With PET-OMat-S (machine-learned potential), we obtain for ScGaO3 [P63/mmc] (+1% biaxial strain in the (0001) plane) an average volume per atom of 11.5 Å3/atom.
Calculations on InNbO4 [C2/m] with LDA yield an average volume per atom of 14.1 Å3/atom. Experiment gives InNbO4 (P2/c) a volume of 11.96 Å³/atom (diffraction).
Calculations on anatase-type SnO2 (9 GPa) with WC yield an average volume per atom of 13.5 Å3/atom. In the lab, SnO2 (P42/mnm) at ambient pressure shows a volume of 11.91 Å³/atom (diffraction).
Calculations on tetragonal Au2Na2TeSe [P4mm] (0.5 GPa) with PET-MAD-S 1.6 (machine-learned potential) yield an average volume per atom of 23.3 Å3/atom.
With MACE-MPA-0 (machine-learned potential), we obtain for ZrTa3Nb4N8 [P3m1] (at 12 GPa) an average volume per atom of 10.6 Å3/atom.
With PET-OMat-S (machine-learned potential), we obtain for NiPt [R-3m] (at 1.5 GPa) an average volume per atom of 13.4 Å3/atom.
With PBEsol, we obtain for rutile-type ZrO2 an average volume per atom of 12.6 Å3/atom. In experiments on ZrO2 (P21/c), the volume is 11.72 Å³/atom (diffraction).
Calculations on rhombohedral Al2CO [R3m] with PBE yield an average volume per atom of 11.6 Å3/atom.
With GFN1-xTB (tight binding), we obtain for cubic Sn4Ge3C [P-43m] an average volume per atom of 24.0 Å3/atom.
Calculations on rhombohedral Na5Cl4Br [R-3m] (+2.4% (11-20) biaxial strain) with PET-OMat-S (machine-learned potential) yield an average volume per atom of 24.8 Å3/atom.
Calculations on M'-YTaO4 [P2/c] (-2.4% biaxial strain in the (001) plane) with PBEsol yield an average volume per atom of 11.7 Å3/atom. As measured, unstrained YTaO4 (P2/c) has a volume of 12.22 Å³/atom (diffraction).
With PET-MAD-S 1.6+D3(BJ) (machine-learned potential), we obtain for tetragonal InSc4N5 [I4/mmm] an average volume per atom of 11.4 Å3/atom.
With rigid-ion Morse (force field), we obtain for orthorhombic Sn3SiO8 [Cmmm] an average volume per atom of 11.0 Å3/atom.
Calculations on tetragonal ZrSe2 [P4_2/nmc] with r2SCAN yield an average volume per atom of 24.1 Å3/atom.
With PBEsol, we obtain for monoclinic TiSc4N4P [Cm] (-3% (100) biaxial strain) an average volume per atom of 11.6 Å3/atom.
Calculations on monoclinic Zn2Hg2STe3 [Pm] with PBEsol yield an average volume per atom of 28.8 Å3/atom.
Calculations on hexagonal B2NP [P-6m2] (4.5 GPa) with vdW-DF yield an average volume per atom of 12.6 Å3/atom.
With rev-vdW-DF2, we obtain for hexagonal AlAs [P6_3/mmc] (2 GPa) an average volume per atom of 23.4 Å3/atom. Measurements on AlAs (F-43m) at ambient pressure find a volume of 22.67 Å³/atom (diffraction).
Calculations on 21R-SiC [R3m] (+2% biaxial strain in the (0001) plane) with EDIP (force field) yield an average volume per atom of 10.7 Å3/atom. Measurements on unstrained SiC (P3m1) find a volume of 10.34 Å³/atom (diffraction).
Calculations on Mg5Zn2O7 [I4/mmm] with PBE yield an average volume per atom of 9.8 Å3/atom.
Calculations on monoclinic CsHSO4 (-1.5% (100) biaxial strain) with PBE+D3(BJ) yield an average volume per atom of 15.7 Å3/atom. In experiments on unstrained CsHSO4 (P21/c), the volume is 16.35 Å³/atom (diffraction).
Calculations on tetragonal NbHfC2 [P4/mmm] with PET-MAD-S 1.6 (machine-learned potential) yield an average volume per atom of 11.8 Å3/atom.
With PBEsol, we obtain for monoclinic Cu3CdO4 [Pm] (10 GPa) an average volume per atom of 11.0 Å3/atom.
With MACE-MPA-0 (machine-learned potential), we obtain for Cd2SSe [P4/mmm] an average volume per atom of 22.3 Å3/atom.
With MACE-MPA-0 (machine-learned potential), we obtain for Sn2ZrTiO6 [Pmm2] (+1.5% uniaxial strain along [010]) an average volume per atom of 14.9 Å3/atom.
With PBEsol, we obtain for PbSrSb4O12 [P-31m] an average volume per atom of 14.5 Å3/atom.
Calculations on triclinic H12CuSiN2O6 [P-1] with rev-vdW-DF2 yield an average volume per atom of 6.8 Å3/atom.
Calculations on GaRu3C [Pm-3m] with PET-OMat-S (machine-learned potential) yield an average volume per atom of 13.0 Å3/atom.
Calculations on rock-salt SrTe [Fm-3m] with SevenNet-0 (machine-learned potential) yield an average volume per atom of 38.1 Å3/atom.
Calculations on AlTi3C2 MAX phase (+1.5% [0001] uniaxial strain) with PET-MAD-S 1.6 (machine-learned potential) yield an average volume per atom of 12.9 Å3/atom.
With PBE+D3(BJ), we obtain for triclinic CsSb2Se4 [P-1] (+3% (001) biaxial strain) an average volume per atom of 31.5 Å3/atom.
Calculations on wurtzite AlSb [P6_3mc] with PET-OMat-S (machine-learned potential) yield an average volume per atom of 30.2 Å3/atom. Experiment gives AlSb (F-43m) a volume of 28.86 Å³/atom (diffraction).